{"compound": "cubic Cu", "space_group": "Fm-3m, cubic", "system": "free-standing (110) slab, 1.77 nm thick,, 14 ML thick", "method": "r2SCAN meta-GGA", "relaxed interlayer distance between layers 1 and 2 from the top [Å]": 1.141, "relaxed interlayer distance between layers 2 and 3 from the top [Å]": 1.322, "relaxed interlayer distance between layers 3 and 4 from the top [Å]": 1.251}
{"compound": "amorphous InGaZnO4", "system": "Zn atom (bonded to 5 O; to 4 O without the defect; 3.70 Å from the defect) at interstitial H (charge -1; as H on metal; nearest metals In at 1.9 Å, Zn at 2.1 Å, Ga at 2.1 Å, Zn at 2.3 Å and In at 3.1 Å)", "method": "HSE06 on r²SCAN geometries", "remark": "such values missed their lab check; a learned potential made the glass; usually not the lowest form at this charge", "zinc-67 quadrupolar coupling C_Q [MHz]": -24.1}
{"compound": "orthorhombic iridium silicide IrSi(101)", "space_group": "Pnma, orthorhombic", "system": "outer planes as cut: Si/Si/Ir2/Ir at depths of 0.0/0.5/0.7/2.4 Å, axes: 5.6 × 3.3 × 6.3 Å", "method": "rev-vdW-DF2", "remark": "not checked against measurements", "E_vac − EF [eV]": 5.25, "measured": "IrSi (Pnma): work function = 5.08 eV (photoemission in UHV)"}
{"compound": "single indium adatom on suspended monolayer SnS2 (1T polytype) without defects", "method": "r²SCAN+rVV10", "remark": "this method missed its lab check", "E_ads at the most favorable site, referenced to the isolated atom, positive for binding [eV]": 2.49, "energy at the most stable site relative to bulk In [eV]": 0.15}
{"compound": "trifluoroacetylacetone (enol) adsorbed on α-quartz SiO2(0001) with 9.7 geminal silanols per nm²", "system": "undissociated, 0.70 molecules/nm²", "method": "r²SCAN+rVV10", "closest H···O hydrogen-bonding contact, surface O-H as donor [Å]": 1.67}
{"compound": "CF3C(O)CC(CF)O adsorbed on Al-terminated θ-CuAl2(001)", "method": "RPBE//rev-vdW-DF2", "remark": "the same calculation in rev-vdW-DF2 missed its lab check; the surface itself rearranges; some starts fell apart, so it may be short-lived", "formation energy (gas-phase reference states: H2O, CH4, HF, H2) [eV]": 9.94}
{"compound": "reaction Ru(EtCp)2(g) + 37 O3(g) → Ru(s) + 14 CO2(g) + 37 O2(g) + 9 H2O(g)", "method": "RPBE//rev-vdW-DF2", "remark": "this method missed its lab check, putting depositions too far uphill", "reaction energy from total electronic energies [eV]": -129.84, "thermodynamic driving force as ΔG of reaction at 200 °C, each gas at 1 bar [eV]": -144.52, "thermodynamic driving force as ΔG of reaction at 300 °C, each gas at 1 bar [eV]": -147.71, "thermodynamic driving force as ΔG of reaction at 400 °C, each gas at 1 bar [eV]": -150.82}
{"compound": "4H-SiC", "space_group": "P63mc", "system": "P on C's site next to interstitial N, 4H polytype, charge 0, on the C site with 4 Si at 1.88 to 1.90 Å, atom: N with 1 C at 1.44 Å and 3 Si at 1.65 to 2.06 Å, part of the defect", "method": "HSE06 ΔSCF on r²SCAN geometries", "remark": "such values missed their lab check", "N 1s XPS chemical shift vs. N on the C site (q = +1) [eV]": -2.75}
{"compound": "gas-phase reaction ReF6 + H2O → ReF5(OH) + HF", "method": "ωB97M-V//PBE0-D3(BJ) in PySCF", "remark": "not checked against measurements; spin-orbit coupling is treated only roughly; the barrier from the reactants' complex may be much higher", "Δ‡H (one step, 298 K, from separated reactants) [kJ mol⁻¹]": 62.3}
{"compound": "the gas-phase protolysis ScCl3 + (CH3)3CNH2 → Sc((CH3)3CNH)Cl2 + HCl", "method": "collision-limit rate theory on PBE0-D3(BJ)//ωB97X-D3(BJ)", "remark": "the same calculation in ωB97M-V missed its lab check on rates; no saddle was found, and the real rate may be far lower; the pair may be trapped as a complex", "log10 k∞ at 100 °C (upper limit, k∞ in cm³ molecule⁻¹ s⁻¹)": -22.6, "log10 k∞ at 200 °C (upper limit, k∞ in cm³ molecule⁻¹ s⁻¹)": -20.0, "log10 k∞ at 300 °C (upper limit, k∞ in cm³ molecule⁻¹ s⁻¹)": -18.4, "log10 k∞ at 400 °C (upper limit, k∞ in cm³ molecule⁻¹ s⁻¹)": -17.2}
{"compound": "one H2O molecule on free-standing monolayer h-BN with a ten-atom hole (two fused rings) whose 8 rim atoms each carry one H", "system": "the relaxed defect's two sides differ, and one is called the upper", "method": "rev-vdW-DF2 on r²SCAN+rVV10 geometries", "remark": "r2SCAN+rVV10 missed its lab check on the few such cases measured; the molecule can also react with the sheet; partly strain, at r2SCAN+rVV10's lattice constant", "barrier to pass through the sheet from its physisorption well on the upper side [eV]": 0.105}
{"compound": "gas-phase reaction e + Se(CF3)Cl → Se(CF3) + Cl⁺ + 2e", "method": "ωB97M-V//ωB97X-D3(BJ)", "remark": "not checked against measurements", "thermochemical threshold at 0 K [eV]": 15.57}
{"compound": "single arsenic solute atom on a substitutional site 2.4 Å below the (111) surface of aluminum", "method": "r²SCAN+rVV10 on rescaled rev-vdW-DF2 geometries", "remark": "the same calculation in rev-vdW-DF2 missed its lab check on pure metals", "formation energy of substitutional As at the Al site relative to AsH3(g) − 3/2 H2(g) and Al(s) [eV]": -0.07, "energy of segregation from the corresponding site 4.7 Å deep to this site (negative if favorable) [eV]": -0.08}
{"compound": "tetragonal (P42/nmc) HfO2 with La on 6.25% of the cation sites and W on 3.12% of the cation sites", "system": "stress-free, one quasi-random Hf29La2WO64 cell", "method": "DFT (PBEsol)", "remark": "not checked against measurements; the tetragonal cell is distorted, and is tetragonal only on average", "smallest of the three pseudocubic lattice parameters [Å]": 5.085, "intermediate pseudocubic lattice constant [Å]": 5.103, "longest pseudocubic lattice constant [Å]": 5.205}
{"compound": "gaseous SnCl(NH2)", "system": "name: amidochlorotin", "method": "CCSD(T)//ωB97X-D3(BJ)", "remark": "not checked against measurements", "VIE [eV]": 9.75, "adiabatic ionization potential [eV]": 9.10, "E(neutral) − E(anion) with both at the neutral equilibrium geometry [eV]": 0.46, "adiabatic electron affinity (EA_a) [eV]": 0.84, "VDE (anion) [eV]": 1.43}
{"compound": "clean 2-layer Ge/Si(001)-2×1", "system": "neutral Sb atom on Si's site, 2.36 nm² surface cell", "method": "rev-vdW-DF2//r²SCAN+rVV10", "remark": "r2SCAN+rVV10 missed its lab check; includes a rearrangement of the surface; may include the trapping of the dopant's carrier", "segregation energy from layer 9 to layer 3 (beneath a dimer row), negative if favorable [eV]": -0.44}
{"compound": "cubic indium phosphide InP", "space_group": "F-43m, cubic", "system": "tensile loading in the [211] direction, uniaxial stress state", "method": "RPBE", "true tensile stress σ at ε = 1% [GPa]": 0.80, "true tensile stress σ at ε = 2.5% [GPa]": 1.99, "true tensile stress σ at ε = 5% [GPa]": 3.89, "true tensile stress σ at ε = 7.5% [GPa]": 5.63, "true tensile stress σ at ε = 10% [GPa]": 7.16, "true tensile stress σ at ε = 12.5% [GPa]": 8.42}
{"compound": "Ge(111) surface covered with adsorbed hydrogen", "system": "reaction AsH3(g) + H* → AsH2* + H2(g) (exchange with a surface group; the two bonds swap partners) at a surface Ge atom, 1.25 nm² surface cell", "method": "transition-state theory on RPBE//r²SCAN+rVV10", "remark": "not checked against measurements", "log10 of the gas-surface reaction rate in s⁻¹ per free site at a reactant gas pressure of 1 Torr and 300 °C": -13.4, "log10 of the gas-surface reaction rate in s⁻¹ per free site at a reactant gas pressure of 1 Torr and 400 °C": -10.9, "log10 of the gas-surface reaction rate in s⁻¹ per free site at a reactant gas pressure of 1 Torr and 500 °C": -9.1}
{"compound": "acid hydrolysis of the Ga–As bond in the GaAs cluster model Ga(OH)2(H2O)-AsH2 by aqueous H3O⁺", "system": "1 further explicit water, etchant at 1 mol/L, hydrolysis", "method": "LC-ωPBE-D3(BJ)/SMD//B3LYP-D4", "remark": "this method missed its lab check; the metal has fewer neighbors than in many solids, so may react far more easily than its film; the metal may hold too few waters; with so few waters the separated reactants lie too high, so the etchant seems too reactive; ωB97M-V's barriers on metals are below measured ones", "overall free-energy barrier ΔG‡ (25 °C, largest climb from the reactants or any earlier minimum) [kJ mol⁻¹]": 54.4, "log₁₀(k_TST/s⁻¹) per bond (25 °C, [etchant] = 1 M)": 3.3}
{"compound": "gas-phase reaction e + SiBrI → SiBr + I⁺ + 2e", "method": "B2GP-PLYP-D3(BJ)//ωB97X-D3(BJ)", "remark": "not checked against measurements", "thermochemical threshold at 0 K [eV]": 13.16}
{"compound": "wurtzite AlN with Y on 33.3% of the cation sites", "system": "stress-free, one quasi-random Al32Y16N48 cell", "method": "DFT-LDA", "remark": "the same calculation in r2SCAN+rVV10 missed its lab check", "thickness-extensional coupling factor squared, k_t² [%]": 16.3}
{"compound": "H_i near the Si3N4/Al0.25Ga0.75N interfaces (polar faces of Al0.25Ga0.75N)", "system": "1.7 Å into the amorphous Si3N4 from interface 1, the metal face, (0001), of Al0.25Ga0.75N against Si3N4, bonded to 1 N at charge +1, bonded to 1 Ga at charge -1", "method": "HSE06 hybrid DFT", "remark": "one site in one model; a metastable level; the defect moves or rebonds away from this site; the H stays a proton, with its electrons on the stack's own atoms; this method missed its lab check", "thermodynamic charge transition level ε(+1/0) referenced to the Al0.25Ga0.75N valence band maximum [eV]": 3.54, "thermodynamic transition level (+1/0), energy below the conduction band edge of Al0.25Ga0.75N [eV]": 0.18, "(+1/0) charge transition level above the a-Si3N4 VBM [eV]": 2.88, "E_CBM(a-Si3N4) − ε(+1/0) [eV]": 1.57}
{"compound": "aqueous conversion of [Sn(C2H4NO2)(H2O)2]⁺ (seesaw, singlet, ligand bound by 1 amine N and 1 carboxyl O) to [Sn(C2H5NO2)(OH)(H2O)2]⁺ (seesaw, singlet, ligand bound by 1 carboxyl O, protonated at amine N)", "system": "balanced by liquid water; ligand, in any protonation state: glycinate", "method": "ωB97M-V/SMD//B3LYP-D4 with 12 explicit outer waters and a learned potential's vibrations", "remark": "not checked against measurements; unsure by about 10 kJ/mol", "standard Gibbs free energy change at 25 °C [kJ mol⁻¹]": 18.0}
{"compound": "amorphous mixed oxide of indium, gallium and zinc in the atomic proportions 2:1:1", "system": "Ga atom (bonded to 5 O; 2.85 Å from the defect) at an O vacancy (charge +2; the missing O was bonded to 2 In and 2 Zn; nearest metals Zn at 2.2 Å, Zn at 2.4 Å, In at 2.5 Å, In at 2.7 Å and Ga at 2.9 Å)", "method": "LAK on r²SCAN geometries", "remark": "such values missed their lab check; a learned potential made the glass; includes a lasting rearrangement of the glass; the sign means little, as η is near 1", "⁷¹Ga NMR quadrupolar coupling parameter C_Q [MHz]": 10.1}
{"compound": "Pca2_1 ZrO2:(Y,Ti) with 6.25% Y and 3.12% Ti on the cation sublattice and 1.56% charge-compensating V_O on the O sublattice", "system": "fully relaxed Zr29Y2TiO63 supercell, one special quasi-random structure", "method": "r²SCAN+rVV10", "orientationally averaged static dielectric constant, clamped cell": 26.7, "static relative permittivity εr along the long axis a at constant strain": 21.8, "clamped static relative permittivity along b": 27.0, "static k value along the polar c axis at fixed strain": 31.3}
{"compound": "Ru adatom on Ru(1 ML)/Mo(110), pseudomorphic", "method": "DFT (PBEsol)", "remark": "not checked against measurements; it may sink or react before it hops; probably depends on the cell's size; the added element's arrangement is assumed", "hopping diffusion barrier E_hop along the lowest-barrier direction [eV]": 0.444, "Ed (hopping, second easiest direction) [eV]": 0.584, "energy barrier for the exchange mechanism with a surface atom [eV]": 0.096}
{"compound": "isolated slab with 6 metal-atom layers built from bulk antipolar Pbca ZrO2 in the (001) orientation", "system": "indices in the a, b, c = 10.1, 5.3, 5.1 Å setting, adsorbate-free", "method": "r²SCAN+rVV10", "remark": "not checked against measurements", "average bond length d_avg in cation layer 1 from the surface (mean of both sides of the slab) [Å]": 2.066, "average bond length d_avg in cation layer 2 from the surface (mean of both sides of the slab) [Å]": 2.149, "average bond length d_avg in cation layer 3 from the surface (mean of both sides of the slab) [Å]": 2.151}
{"compound": "single Ag atom on free-standing monolayer 1H-WS2 with one S of the top layer substituted by O", "method": "HSE06+rVV10 on r²SCAN+rVV10 geometries", "remark": "the same calculation in r2SCAN+rVV10 missed its lab check", "E_ads at the most favorable site, referenced to the isolated atom, positive for binding [eV]": 0.59, "penetration transition-state energy vs. free atom [eV]": 6.35, "relative energy of the deepest site (zero: adatom on pristine sheet) [eV]": -0.02, "energy difference between the penetration transition state and an adatom on the pristine sheet, positive if the transition state is higher [eV]": 6.91}
{"compound": "clean W(110) surface", "system": "reaction SiMe3(NHSiMe3) → C6H18NSi2* + H* (by C-H scission; SiMe3(NHSiMe3) = hexamethyldisilazane), 1.13 nm² supercell", "method": "r²SCAN+rVV10", "remark": "not checked against measurements", "ΔEr for forming the adsorbed products from the non-interacting reactants [eV]": -2.54}
{"compound": "gas-phase reaction ZnMe(NHEt) → ZnHMe + HN=CHMe", "method": "PBE0-D3(BJ)", "remark": "not checked against measurements", "ΔH(298 K) of reaction [kJ mol⁻¹]": 110.4, "ΔrS(298 K, 1 bar) [J/(mol K)]": 135}
{"compound": "the reaction CH3NH* → CH2NH* + H* on Rh(111)", "method": "r²SCAN+rVV10//rev-vdW-DF2", "remark": "not checked against measurements; the slab's lower magnetic state isn't used", "reaction energy at infinite separation of the adsorbed species [eV]": -0.22}
{"compound": "gas-phase dissociative ionization e⁻ + SeMe(SH) → SeMe⁺ + SH + 2 e⁻", "method": "r²SCAN-D4//ωB97X-D3(BJ)", "remark": "not checked against measurements", "thermochemical threshold at 0 K [eV]": 11.19}